formula  symmetry  case  theory  remark  result  experimental value
cubic calcium rhodium oxide (CaRh2O4)  Fd-3m  T = 300 K  r²SCAN  -  median MFP of heat-carrying phonons 91 nm; median speed of heat-carrying phonons 3.2 km/s; thermal-conductivity-weighted median phonon lifetime 23 ps  -
Ag6Te2Se  C2/m  -  r²SCAN  -  V/N 23.6 Å^3/atom  -
tetragonal SnGeO4  I4_1md  T = 600 K  r²SCAN  -  lattice heat conductivity 8.0 W m⁻¹ K⁻¹; lattice thermal conductivity without isotope scattering 8.0 W m⁻¹ K⁻¹; lattice contribution to the thermal conductivity with 100 nm grains 5.9 W m⁻¹ K⁻¹; lattice thermal diffusivity 2.3 mm²/s; isochoric heat capacity Cv 3.51 MJ/(m³ K); heat-capacity-weighted mean anharmonic linewidth relative to frequency (%) 3.1  -
orthorhombic K2Cu(CO3)2  Fdd2  -  r²SCAN  -  E above hull 0.0 meV atom⁻¹; cohesive energy 5.06 eV atom⁻¹; crystallographic density D_x 2.82 g/cm^3  density 2.79 g/cm³ (single crystal)
tetragonal LaGa2Al2 intermetallic  I4/mmm  -  r²SCAN  -  pressure dependence ∂ν_i/∂P of the highest-frequency vibration 5.1 cm-1/GPa; −d ln ω_max/d ln V 1.40; minimum mode Grüneisen parameter for frequencies at or above 50 cm-1 1.4; B_0 78 GPa  -
hexagonal scandium ruthenium phosphide (ScRuP)  P-62m  -  r²SCAN  -  pressure dependence ∂ν_i/∂P of the highest-frequency vibration 3.3 cm-1/GPa; −d ln ω_max/d ln V 1.64; minimum mode Grüneisen parameter for frequencies at or above 50 cm-1 1.34; B_0 186 GPa  -
monoclinic BaZrGe2O7  C2  conduction electrons  HSE06 with spin–orbit coupling  -  Seebeck coefficient S at T = 300 K and doping concentration 1e+18 cm⁻³ -401 uV/K; Seebeck coefficient S at T = 300 K and doping concentration 1e+19 cm⁻³ -211 uV/K; Seebeck coefficient S at T = 300 K and doping concentration 1e+20 cm⁻³ -68 uV/K  -
ZrOs  Pm-3m  -  r²SCAN  -  phonon energy at 50% accumulation of the 77 K electrical resistivity 18 meV  -
monoclinic Li2SO4·H2O  P2_1  -  r²SCAN  -  high-frequency edge of the phonon DOS 3663 cm^-1; maximum longitudinal phonon frequency at the Gamma point 3663 cm^-1; DOS-weighted average phonon frequency ω_av 731 cm^-1; Θ_D from the first moment of the phonon DOS 1402 K; width of the largest phonon bandgap 1910 cm^-1; ZPE 135.9 meV atom⁻¹  -
rhombohedral sodium mercury phosphide (Na4HgP2)  R-3m  -  r2SCAN+rVV10  -  root-mean-square displacement of Na along one axis at 298 K 0.154 angstrom; root-mean-square displacement of Hg along one axis at 298 K 0.132 angstrom; root-mean-square displacement of P along one axis at 298 K 0.122 angstrom  -
trigonal FePdSbO6  P-31c  -  r2SCAN+U  -  root-mean-square displacement of Fe along one axis at 298 K 0.065 angstrom; root-mean-square displacement of Pd along one axis at 298 K 0.049 angstrom; root-mean-square displacement of Sb along one axis at 298 K 0.053 angstrom; root-mean-square displacement of O along one axis at 298 K 0.069 angstrom  -
TlLuSe2  R-3m  at 300 K  r2SCAN+rVV10  -  lattice heat conductivity 1.6 W m⁻¹ K⁻¹; lattice thermal conductivity without isotope scattering 1.6 W m⁻¹ K⁻¹; lattice contribution to the thermal conductivity with 100 nm grains 1.2 W m⁻¹ K⁻¹; lattice thermal diffusivity 1.1 mm²/s; isochoric heat capacity Cv 1.47 MJ/(m³ K); heat-capacity-weighted mean anharmonic linewidth relative to frequency (%) 2.6  -
rhombohedral strontium indium rhodium oxide (Sr3InRhO6)  R-3c  T = 300 K  r²SCAN  -  κ_lat (a axis) 4.5 W m⁻¹ K⁻¹; lattice contribution to the b-axis thermal conductivity 4.5 W m⁻¹ K⁻¹; lattice thermal conductivity along [001] 7.8 W m⁻¹ K⁻¹  -
Tl2Sc2TeS6  C2/m  at 300 K  r2SCAN+rVV10  -  50% thermal conductivity accumulation frequency 60 cm^-1; 90% thermal conductivity accumulation frequency 256 cm^-1  -
orthorhombic cesium rubidium chloride (Cs3RbCl4)  Cmmm  -  r2SCAN+rVV10  -  mean vibrational wavenumber of the Cs sublattice 57 cm^-1; mean vibrational wavenumber of the Rb sublattice 68 cm^-1; mean vibrational wavenumber of the Cl sublattice 111 cm^-1  -
trigonal strontium zinc antimonide (SrZn2Sb2)  P-3m1  -  HSE06 with spin–orbit coupling  -  relaxation-time-normalized electrical conductivity of the undoped crystal at 300 K 0.10 ×10¹⁸ per Ω m s; relaxation-time-normalized electrical conductivity of the undoped crystal at 600 K 1.1 ×10¹⁸ per Ω m s; relaxation-time-normalized electrical conductivity of the undoped crystal at 900 K 3.0 ×10¹⁸ per Ω m s  -
monoclinic Ca5(BO3)3F  Cm  -  r²SCAN  signs depend on the cell's orientation  piezoelectric matrix element d11 (strain-charge form) 1.8 pC/N; piezoelectric matrix element d12 (strain-charge form) 1.8 pC/N; piezoelectric matrix element d13 (strain-charge form) -1.6 pC/N; piezoelectric matrix element d15 (strain-charge form) 8.6 pC/N; piezoelectric matrix element d24 (strain-charge form) 9.5 pC/N; piezoelectric matrix element d26 (strain-charge form) 5.4 pC/N  -
orthorhombic GeRuS  Pmn2_1  T = 600 K  r²SCAN  -  50% thermal conductivity accumulation frequency 92 cm^-1; 90% thermal conductivity accumulation frequency 184 cm^-1  -
orthorhombic Sc2SeS2  Immm  2p core orbital of scandium, reference: scandium, in space group 194  r²SCAN  -  core-electron binding energy (CEBE) measured from the VB top 399.51 eV; core-electron binding energy shift (ΔCEBE) 1.21 eV; core-level shift in the initial-state approximation -0.04 eV; final-state part of the XPS binding energy shift 1.25 eV  -
orthorhombic Rh2Cu3Zn3 intermetallic  Pmmm  -  r²SCAN  -  phonon cutoff energy 33 meV  -
orthorhombic Li2CdSiO4  Pmn2_1  -  r²SCAN  -  high-frequency edge of the phonon DOS 988 cm^-1; maximum longitudinal phonon frequency at the Gamma point 988 cm^-1; DOS-weighted average phonon frequency ω_av 435 cm^-1; Θ_D from the first moment of the phonon DOS 835 K; width of the largest phonon bandgap 191 cm^-1; ZPE 80.9 meV atom⁻¹  -
perovskite lanthanum tungsten nitride  -  -  r²SCAN  signs depend on the cell's orientation  piezoelectric matrix element d15 (strain-charge form) -301 pC/N; piezoelectric matrix element d22 (strain-charge form) -82.2 pC/N; piezoelectric matrix element d31 (strain-charge form) -1.0 pC/N; piezoelectric matrix element d33 (strain-charge form) -15.4 pC/N  -
hexagonal Y3Mg3IrCuAl  P-6  -  PBEsol with spin–orbit coupling  -  ρ(300 K) 68.0 μΩ cm  -
moganite (silica)  -  -  r²SCAN  without LO-TO splitting  highest Γ-point phonon frequency 1199 cm^-1  SiO2 (rutile (stishovite), P42/mnm): highest zone-centre phonon 967 cm⁻¹ (Raman scattering)